First-principles data

## face-centered cubic Sc
GGA-PBEsol results
ρ: 3.166 g/cc
avg. NN distance r_NN: 3.219 Å
a-axis lattice constant: 4.552 Å
shortest Sc nearest-neighbor distance: 3.219 Å
experiment: a = 4.541 Å (diffraction); Sc (hcp, P63/mmc): density 2.985 g/cm³

## rhombohedral TiTaC₂ [#160]
GGA-PBE results
ρ: 7.665 g/cc
avg. NN distance r_NN: 2.063 Å
a-axis lattice constant: 3.386 Å
length of lattice vector c: 16.55 Å
mean bond length between the Ta site and its 4 nearest neighbours: 2.078 Å

## rhombohedral Mg₂HfGeO₆ [#146]
DFT-LDA results
ρ: 6.434 g/cc
avg. NN distance r_NN: 1.941 Å
a-axis lattice constant: 5.093 Å
length of lattice vector c: 13.64 Å
mean bond length between the Hf site and its 6 nearest neighbours: 2.071 Å

## cubic TiNbCo₄ [#216]
GGA-PBE results
ρ: 8.401 g/cc
avg. NN distance r_NN: 2.488 Å
a-axis lattice constant: 6.677 Å
mean bond length between the Nb site and its 16 nearest neighbours: 2.800 Å

## monoclinic K₂BiSbTe₄ [#12]
GGA-PBEsol results
ρ: 5.401 g/cc
avg. NN distance r_NN: 3.185 Å
a-axis lattice constant: 16.57 Å
b: 4.469 Å
length of lattice vector c: 7.725 Å
conventional unit cell angle β: 98.86 °

## Zr2MoN3 [P-3m1]
GGA-PBE results
ρ: 7.750 g/cc
avg. NN distance r_NN: 2.241 Å
a-axis lattice constant: 3.220 Å
length of lattice vector c: 7.644 Å
mean bond length between the Mo site and its 6 nearest neighbours: 2.217 Å

## orthorhombic Mg₂HgZnO₄ [#44]
GGA-PBE results
ρ: 6.645 g/cc
avg. NN distance r_NN: 2.069 Å
a-axis lattice constant: 4.213 Å
b: 4.219 Å
length of lattice vector c: 21.29 Å

## hexagonal GaP [#194]
GGA-PBEsol results
ρ: 5.024 g/cc
avg. NN distance r_NN: 2.554 Å
a-axis lattice constant: 3.562 Å
length of lattice vector c: 6.058 Å
shortest Ga nearest-neighbor distance: 2.554 Å
experiment: GaP (cubic -43m, F-43m): density 4130 kg/m³

## NbSnO4 [R-3m]
GGA-PBEsol results
ρ: 7.100 g/cc
avg. NN distance r_NN: 2.120 Å
a-axis lattice constant: 3.585 Å
length of lattice vector c: 17.37 Å
mean bond length between the Nb site and its 8 nearest neighbours: 2.134 Å

## cubic GaAlO₃ [#221]
DFT-LDA results
ρ: 5.132 g/cc
avg. NN distance r_NN: 1.951 Å
a-axis lattice constant: 3.604 Å
mean bond length between the Ga site and its 12 nearest neighbours: 2.549 Å

## L12 LuPd₃
GGA-PBE results
ρ: 11.98 g/cc
avg. NN distance r_NN: 2.893 Å
a-axis lattice constant: 4.091 Å
mean bond length between the Lu site and its 12 nearest neighbours: 2.893 Å
experiment: a = 4.036 Å (diffraction)

## rhombohedral CdZnGe₂O₆ [#146]
GGA-PBEsol results
ρ: 6.537 g/cc
avg. NN distance r_NN: 1.930 Å
a-axis lattice constant: 5.067 Å
length of lattice vector c: 14.37 Å
mean bond length between the Ge site and its 6 nearest neighbours: 1.917 Å

## face-centered cubic Mo
GGA-PBEsol results
ρ: 10.25 g/cc
avg. NN distance r_NN: 2.802 Å
a-axis lattice constant: 3.962 Å
mean bond length between the Mo site and its 12 nearest neighbours: 2.802 Å
experiment: Mo (bcc, Im-3m): density 10.2 g/cm³ (298 K)

## hexagonal TaSrSe₂ [#187]
GGA-PBEsol results
ρ: 6.911 g/cc
avg. NN distance r_NN: 2.715 Å
a-axis lattice constant: 3.579 Å
length of lattice vector c: 9.239 Å
mean bond length between the Sr site and its 2 nearest neighbours: 3.020 Å

## cubic BaSrNiAsO₆ [#216], +3% strain applied along the [001] axis
GGA-PBEsol results
ρ: 6.436 g/cc
avg. NN distance r_NN: 2.064 Å
d_min(Ni–first shell): 1.947 Å
longest Ni–neighbour distance in the first coordination sphere: 2.077 Å
mean transverse normal strain: -0.814 %

## orthorhombic PbGeZrTiO₆ [#25]
GGA-PBEsol results
ρ: 6.382 g/cc
avg. NN distance r_NN: 1.987 Å
a-axis lattice constant: 5.520 Å
b: 5.562 Å
length of lattice vector c: 4.363 Å
mean bond length between the Ge site and its 4 nearest neighbours: 2.185 Å

## tetragonal SiZr₂TiO₈ [#82]
GGA-PBEsol results
ρ: 5.226 g/cc
avg. NN distance r_NN: 1.819 Å
a-axis lattice constant: 4.854 Å
length of lattice vector c: 10.42 Å
mean bond length between the Si site and its 4 nearest neighbours: 1.665 Å

## MAX-phase Cr₂AlC
GGA-PBE results
ρ: 5.350 g/cc
avg. NN distance r_NN: 2.136 Å
a-axis lattice constant: 2.842 Å
length of lattice vector c: 12.69 Å
mean bond length between the Cr site and its 3 nearest neighbours: 1.959 Å
experiment: density 5.21 g/cm³ (ceramic), a = 2.86, c = 12.8 Å

## trigonal Zr₂S₂SeTe [#156]
PBE+D3(BJ) results
ρ: 5.224 g/cc
avg. NN distance r_NN: 2.653 Å
a-axis lattice constant: 3.701 Å
length of lattice vector c: 12.14 Å
mean bond length between the Zr site and its 6 nearest neighbours: 2.674 Å

## monoclinic Cu₅S₄Te [#8]
GGA-PBEsol results
ρ: 5.281 g/cc
avg. NN distance r_NN: 2.238 Å
a-axis lattice constant: 6.347 Å
b: 3.687 Å
length of lattice vector c: 15.54 Å
conventional unit cell angle β: 97.35 °

## hexagonal WZrSe₄ [#187]
PBE+D3(BJ) results
ρ: 7.439 g/cc
avg. NN distance r_NN: 2.615 Å
a-axis lattice constant: 3.460 Å
length of lattice vector c: 12.73 Å
mean bond length between the Zr site and its 6 nearest neighbours: 2.656 Å

## cubic Ti [#229]
GGA-PBE results
ρ: 4.605 g/cc
avg. NN distance r_NN: 2.820 Å
a-axis lattice constant: 3.256 Å
mean bond length between the Ti site and its 8 nearest neighbours: 2.820 Å
experiment: density 4.32 g/cm³ (β, high-temperature phase, measurement temperature unclear), a = 3.306 Å (β, X-ray diffraction)

## monoclinic Pb₄ZnS₂Te₃ [#8]
GGA-PBE results
ρ: 6.796 g/cc
avg. NN distance r_NN: 2.864 Å
a-axis lattice constant: 7.508 Å
b: 4.421 Å
length of lattice vector c: 19.80 Å
conventional unit cell angle β: 94.23 °

## cubic Sc₃TlN [#221]
GGA-PBEsol results
ρ: 6.793 g/cc
avg. NN distance r_NN: 2.393 Å
a-axis lattice constant: 4.420 Å
mean bond length between the Tl site and its 12 nearest neighbours: 3.125 Å

## monoclinic Mg₂Cd₂CaZnSe₆ [#8]
r2SCAN meta-GGA results
ρ: 4.231 g/cc
avg. NN distance r_NN: 2.568 Å
a-axis lattice constant: 15.94 Å
b: 4.278 Å
length of lattice vector c: 10.17 Å
conventional unit cell angle β: 105.3 °

## BaSrMgReO6 [F-43m], +0.75% uniaxial strain along [001]
GGA-PBE results
ρ: 6.671 g/cc
avg. NN distance r_NN: 2.141 Å
d_min(Mg–first shell): 2.088 Å
longest Mg–neighbour distance in the first coordination sphere: 2.118 Å
mean transverse normal strain: -0.217 %

## tetragonal CoAl₃ [#123]
GGA-PBEsol results
ρ: 4.333 g/cc
avg. NN distance r_NN: 2.559 Å
a-axis lattice constant: 3.116 Å
length of lattice vector c: 5.522 Å
mean bond length between the Al site and its 10 nearest neighbours: 2.651 Å

## monoclinic ScInSi₂O₇ [#12]
GGA-PBEsol results
ρ: 4.190 g/cc
avg. NN distance r_NN: 1.726 Å
a-axis lattice constant: 10.25 Å
b: 8.579 Å
length of lattice vector c: 6.574 Å
conventional unit cell angle β: 115.9 °

## rhombohedral TaSi₄C₅ [#160]
GGA-PBE results
ρ: 5.205 g/cc
avg. NN distance r_NN: 1.922 Å
a-axis lattice constant: 3.142 Å
length of lattice vector c: 39.55 Å
mean bond length between the Ta site and its 4 nearest neighbours: 2.076 Å

## orthorhombic NbCo₂NiSi₂ [#31]
GGA-PBE results
ρ: 7.259 g/cc
avg. NN distance r_NN: 2.351 Å
a-axis lattice constant: 3.653 Å
b: 5.858 Å
length of lattice vector c: 6.962 Å
mean bond length between the Nb site and its 12 nearest neighbours: 2.713 Å

## tetragonal PbSnBr₄ [#129]
r²SCAN+rVV10 results
ρ: 5.898 g/cc
avg. NN distance r_NN: 2.926 Å
a-axis lattice constant: 5.597 Å
length of lattice vector c: 11.60 Å
mean first-shell distance at the Br site: 3.386 Å

## ε-NbN [P63/mmc], started as P63/mmc
GGA-PBE results
ρ: 8.151 g/cc
avg. NN distance r_NN: 2.216 Å
a-axis lattice constant: 2.990 Å
length of lattice vector c: 11.25 Å
shortest Nb nearest-neighbor distance: 2.206 Å
experiment: a = 2.952, c = 11.25 Å (ε (NbN I), hexagonal, X-ray powder diffraction); NbN (fcc, Fm-3m): density 8.4 g/cm³ (298 K)